Computed values

* K$_4$PCl (R$\bar{3}$m): DFT-PBEsol (remark: doubtful) DOS within ~0.4 eV of E$_F$ 0.159 states/eV per atom
* Sc$_2$Ni$_2$In (P4/mbm): DFT-PBE (remark: doubtful: the average over energy may be far from the value at the Fermi level itself, and can even change the other way) DOS within ~0.4 eV of E$_F$ 0.737 states/eV per atom
* Si2CGe (P3m1), B substituting for C (site 2 of 2), 25% B: DFT-PBE DOS within ~0.4 eV of E$_F$ 0.145 states/eV per atom
* NiCu$_3$Al$_4$ (Pmmm), $\mathrm{Va_{Cu}}^{×}$ (14-fold site), 32-atom cell: RPBE DOS within ~0.4 eV of E$_F$ 0.219 states/eV per atom
* Sn$_2$GeSe$_6$ (P$\bar{3}$m1), $\mathrm{Nb_{Sn}}$, 1 in 8: r²SCAN+D3(BJ) DOS within ~0.4 eV of E$_F$ 0.154 states/eV per atom
* CuSi$_2$P$_3$ (P3m1), $\mathrm{Cu_{i}}^{×}$, 24-atom cell: DFT-PBEsol DOS within ~0.4 eV of E$_F$ 0.353 states/eV per atom
* L12 AlNi$_3$: DFT-PBEsol DOS within ~0.4 eV of E$_F$ 0.851 states/eV per atom, spin polarization near E$_F$ -29.70 %, largest atomic spin magnetic moment 0.256 μ_B, intraband plasma frequency ω$_p$ (isotropic average) 4.354 eV, bulk resistivity × MFP, directional mean 9.661 10⁻¹⁶ Ω m², ΔH$_{mix}$ from the Fm$\bar{3}$m end members Al and Ni -428.8 meV/atom; vs lab value: ordered moment 0.075 μB (cubic Cu3Au type (L1_2), for Ni, magnetisation)
* Pt$_2$GeSi (Pmn2$_1$), $\mathrm{Ga_{Ge}}$, 12.5% Ga: DFT (LDA) DOS within ~0.4 eV of E$_F$ 0.256 states/eV per atom
* NbWS$_3$Te (P3m1), $\mathrm{Cl_{S}}$ (site 2 of 3), 1 in 12: PBE+D3(BJ) (remark: doubtful) DOS within ~0.4 eV of E$_F$ 0.398 states/eV per atom
* TaNbSn4Se12, sheet: revPBE DOS within ~0.4 eV of E$_F$ 0.273 states/eV per atom
* ZrMoCS (P$\bar{6}$m2), $\mathrm{P_{S}}$ (next to 6 Mo), 12.5% P: rev-vdW-DF2 DOS within ~0.4 eV of E$_F$ 0.465 states/eV per atom
* hcp cobalt (P6$_3$/mmc): DFT (LDA) DOS within ~0.4 eV of E$_F$ 0.907 states/eV per atom, spin polarization near E$_F$ -59.46 %, largest atomic spin magnetic moment 1.625 μ_B; vs lab value: ordered moment 1.72 μB (for Co, 0 K, neutron diffraction)
* Ta$_2$Se$_3$S (P3m1): DFT (r2SCAN) DOS within ~0.4 eV of E$_F$ 0.463 states/eV per atom
* WTi$_4$C$_5$ (R$\bar{3}$m), $\mathrm{N_{C}}$ (site 3 of 3), 20% N: DFT (r2SCAN) DOS within ~0.4 eV of E$_F$ 0.289 states/eV per atom
* C11b tungsten disilicide, $\mathrm{Va_{Si}}^{×}$, under -0.5% of biaxial strain in the (001) plane, 27-atom cell: DFT-PBEsol DOS within ~0.4 eV of E$_F$ 0.327 states/eV per atom
* Th$_3$Au$_4$ (R$\bar{3}$): DFT (r2SCAN) DOS within ~0.4 eV of E$_F$ 0.882 states/eV per atom
* Ti$_3$Nb$_2$C$_2$N$_3$ (Imm2): DFT (r2SCAN) DOS within ~0.4 eV of E$_F$ 0.391 states/eV per atom
* beta-PdCu, $\mathrm{Ni_{Cu}}$, 1 in 16: DFT-PBEsol DOS within ~0.4 eV of E$_F$ 0.715 states/eV per atom, spin polarization near E$_F$ -14.45 %, total magnetic moment per cell 1.877 μ_B, largest atomic spin magnetic moment 0.909 μ_B
* K2Ag8Te3Se3 (Pmm2), Rb substituting for K (19-fold site), 1 in 4: DFT-PBEsol DOS within ~0.4 eV of E$_F$ 0.345 states/eV per atom
* Mo$_6$IrPt (Pm$\bar{3}$): AM05 DOS within ~0.4 eV of E$_F$ 1.095 states/eV per atom
* beta-manganese dioxide (P4$_2$/mnm), $\mathrm{F_{i}}^{×}$, 24-atom cell: DFT (LDA) DOS within ~0.4 eV of E$_F$ 0.326 states/eV per atom, total magnetic moment per cell 0.009 μ_B, largest atomic spin magnetic moment 2.686 μ_B
* InGaNAs (Pmm2), under -2% of biaxial strain in the (100) plane (on the ordered crystal's own axes): DFT-PBE DOS within ~0.4 eV of E$_F$ 0.133 states/eV per atom
* LaMn$_2$Ge$_2$ (I4/mmm), $\mathrm{Va_{Ge}}^{×}$, 25-atom cell: PW91 DOS within ~0.4 eV of E$_F$ 0.871 states/eV per atom, spin polarization near E$_F$ -25.86 %, total magnetic moment per cell 22.58 μ_B, largest atomic spin magnetic moment 2.722 μ_B
* MgCuAl2 (Cmcm), neutral H interstitial, 32-atom cell: WC DOS within ~0.4 eV of E$_F$ 0.257 states/eV per atom
* C15 HfFe$_2$ (Fd$\bar{3}$m), $\mathrm{Pt_{Fe}}$, 1 in 16: DFT (r2SCAN) DOS within ~0.4 eV of E$_F$ 0.535 states/eV per atom, spin polarization near E$_F$ -14.18 %, total magnetic moment per cell 28.09 μ_B, largest atomic spin magnetic moment 2.470 μ_B
* HfCo2 (Fd-3m): DFT-PBEsol DOS within ~0.4 eV of E$_F$ 1.223 states/eV per atom, largest atomic spin magnetic moment 0.651 μ_B
* zirconium ditelluride (P$\bar{3}$m1), $\mathrm{H_{i}}^{×}$, under -0.75% of biaxial strain in the (0001) plane, 27-atom cell: PBE+D3(BJ) DOS within ~0.4 eV of E$_F$ 0.360 states/eV per atom
* LaPd2Ge2 (Fmmm), under +1.6% of biaxial strain in the (110) plane (on the ordered crystal's own axes): DFT (LDA) DOS within ~0.4 eV of E$_F$ 0.625 states/eV per atom
* NbV4Si3 (I4/mcm): revTPSS DOS within ~0.4 eV of E$_F$ 0.740 states/eV per atom
* tantalum ditelluride (P6$_3$/mmc): PBE+D3(BJ) DOS within ~0.4 eV of E$_F$ 0.581 states/eV per atom
* Be5Hf (P6/mmm): DFT-PBE DOS within ~0.4 eV of E$_F$ 0.225 states/eV per atom, polycrystalline shear modulus in the Voigt-Reuss-Hill approximation 122.0 GPa, isotropic Young's modulus in the Voigt–Reuss–Hill (VRH) scheme 279.1 GPa, stiffness matrix element C11 266.2 GPa, stiffness matrix element C12 83.19 GPa, stiffness matrix element C13 48.75 GPa
* W2Ta3 (Fmmm): DFT-PBEsol DOS within ~0.4 eV of E$_F$ 0.855 states/eV per atom